Simulation summary

Q: What does PBE+D3(BJ) give for indium monosulfide (R3m, rhombohedral) (using the InSe cell parameters)?
A: The minimum optical phonon frequency ω_min at the Γ point (imaginary modes negative) is 43.56 1/cm.

Q: What does LDA give for Nb1 Si4 Ti1 (Amm2, orthorhombic)?
A: The density is 4.995 g cm⁻³, the average distance from each atom to its closest neighbor is 2.486 angstrom, the cell parameter a is 3.555 angstrom, the cell parameter along the b axis is 3.500 angstrom, the lattice parameter c is 13.52 angstrom and the Nb-site bond length averaged over the 10 nearest neighbours is 2.682 angstrom.

Task: estimate the PET-OMAD-S+D3(BJ) (machine-learned potential) result for Hg1 Se1 Te1 Zn1 (R3m, rhombohedral) (uniaxial strain ε = +2% along [11-20]).
Answer: strain-induced change in total energy 1.540 meV/atom and tension-positive uniaxial stress 0.916 GPa

Q: What does PET-OMAD-S (machine-learned potential) give for Hf1 O2 Pb1 S1 (P4/mmm, tetragonal)?
A: The volume is 17 Å3/atom.

Task: estimate the r²SCAN result for CsRbSr2Cl6 (Amm2) (+0.5% biaxial strain in the (001) plane).
Answer: theoretical lowest direct band-gap energy E_dir 5.987 eV

Task: estimate the PBE result for Co1 Ir2 Ru1 (C2/m, monoclinic) (biaxial ε∥ = -0.8%, (001) plane).
Answer: DOS near EF (about ±0.2 eV) 1.155 states/eV per atom, average band velocity magnitude at EF 4.174 10⁵ m/s, degree of spin polarisation around EF -7.00 %, largest local spin magnetic moment μ_spin 1.222 Bohr magnetons, strain-induced change in total energy 3.333 meV/atom and avg. in-plane stress (+ = tension) -4.880 GPa

Q: What does PBE give for Cu5 Ni3 Pt2 (C2/m, monoclinic)?
A: The volume is 12 Å3/atom.

Q: What does HSE06@PBE give for NaSnN (P63mc)?
A: The theoretical bandgap is 1.7 eV.

Q: What does PBE give for VTiNbO6 (Cm)?
A: The largest local spin magnetic moment μ_spin is 1.630 Bohr magnetons.

Q: What does LDA give for indium nitride (P-6m2, hexagonal)?
A: The DOS near EF (about ±0.2 eV) is 0.169 states/eV per atom, the average band velocity magnitude at EF is 4.137 10⁵ m/s and the energy relative to wurtzite is 544.7 meV/atom.

Task: estimate the PBEsol+D3(BJ) result for zinc-blende GaSb (F-43m).
Answer: Poisson's ratio (Voigt–Reuss–Hill average) 0.259, HV (empirical estimate) 4.937 GPa, polycrystalline longitudinal elastic wave velocity vl 4.176 km/s, transverse acoustic velocity vT in polycrystalline form 2.383 km/s and θD^el 260.9 K
In experiments on it, the Poisson's ratio is 0.248 (isotropic average of measured elastic constants), the microindentation hardness is 4.48 GPa, the longitudinal speed of sound is 4.3 km/s, the transverse speed of sound is 2.52 km/s and the Debye temperature is 265 K (bulk value).

Q: What does PBEsol give for C1 Hf1 N1 Ti1 (P4/mmm, tetragonal) (uniaxial strain ε = +1.6% along [001])?
A: The DOS near EF (about ±0.2 eV) is 0.308 states/eV per atom, the average band velocity magnitude at EF is 6.424 10⁵ m/s, the strain-induced change in total energy is 4.905 meV/atom and the tension-positive uniaxial stress is 8.663 GPa.